formula  symmetry  case  method  remark  result  expt.
monoclinic ScBr$_{2}$I  No. 12  isolated sheet, 1-layer slab  rVV10  -  cleaving energy 0.2 J m-2  -
hexagonal ErCuAl  No. 189  -  PBEsol  -  electronic density of states near the Fermi level (within about 0.2 eV) 2.477 states/eV per atom; spin polarization near the Fermi level -76.49 %; max. atomic spin moment m$_{s}$ 2.563 μB  ordered moment = 6.7 μB (for Er, neutron diffraction)
tetragonal CuPN$_{2}$  No. 122  Cr$_\text{P}$ defect, 1 out of 8  r²SCAN0  -  theoretical largest E$_{g}$ near the Fermi energy 1.639 eV; theoretical E$_{LUMO}$ − E$_{HOMO}$ 1.266 eV; M$_{tot}$ per cell 1 μB; max. atomic spin moment m$_{s}$ 1.630 μB  -
tetragonal Ag$_{2}$CuSbSe$_{4}$  No. 121  Mg$_\text{Ag}$ defect, 1 out of 8  LDA  -  electronic density of states near the Fermi level (within about 0.4 eV) 0.366 states/eV per atom  -
rhombohedral Mg$_{2}$WMoO$_{6}$  No. 146  N$_\text{O}$ defect (site 2 of 2), 1 out of 24  HSE06  -  electronic density of states near the Fermi level (within about 0.4 eV) 0.009 states/eV per atom; M$_{tot}$ per cell 9 μB; max. atomic spin moment m$_{s}$ 1.858 μB  -
orthorhombic Ca$_{2}$LaIr  No. 62  -  PBEsol  -  Debye temperature from elastic constants 202.9 K  -
Y2RhSi2  -  (100) film, about 13 Å thick (on the ordered crystal's own axes), with Sc for the outermost Y  AM05  -  vacuum work function 3.4 eV  -
rhombohedral RhCo$_{2}$NiAl$_{4}$  No. 166  -  HSE06  -  formation energy per atom -0.8 eV/atom  -
tetragonal PtIn$_{5}$  No. 140  neutral V$_\text{In}$ defect (9-fold site), Pt-rich case, periodic cell with 24 atoms  r2SCAN  doubtful  E$_{form}$ 0.2 eV  -
hexagonal ordered GaSe$_{0.25}$S$_{0.75}$  No. 187  Ge$_\text{Ga}$ defect (site 4 of 4), 1 out of 24  r²SCAN+D3(BJ)  -  theoretical largest E$_{g}$ near the Fermi energy 0.851 eV; theoretical E$_{LUMO}$ − E$_{HOMO}$ 0.000 eV  -
Br6Li2U  C2/m  -  r2SCAN  -  theoretical electronic band gap 0.9 eV  -
monoclinic Li$_{2}$Ti$_{6}$O$_{13}$ (lithium hexatitanate)  No. 12  In$_\text{Ti}$ defect (site 2 of 3), 1 out of 12  PBEsol  doubtful: the cell isn't fully relaxed  ΔE$_{sub}$ 7.2 eV  -
triclinic FeTi$_{2}$O$_{5}$ (iron dititanate)  No. 2  N$_\text{O}$ defect (next to 2 Fe and 2 Ti), 1 out of 20  BEEF-vdW  doubtful  M$_{tot}$ per cell 0.005 μB; max. atomic spin moment m$_{s}$ 3.621 μB  -
Sr$_{2}$NiCu  -  slab cut parallel to the (10$\bar{1}$0) plane, thickness: approx. 7 Å, indexing: ordered cell, substitution: Co for outermost Cu  PBEsol  doubtful  electronic density of states near the Fermi level (within about 0.2 eV) 1.004 states/eV per atom; spin polarization near the Fermi level -31.91 %  -
monoclinic Mo$_{2}$S$_{2}$SeTe  No. 6  isolated sheet, thickness of 3 layers  r2SCAN  doubtful  VBM depth below vacuum 4.0 eV  -
famatinite-type Cu$_{3}$AsSe$_{4}$  -  -  HSE06  doubtful: the average over energy may be far from the value at the Fermi level itself, and can even change the other way  electronic density of states near the Fermi level (within about 0.4 eV) 0.044 states/eV per atom  -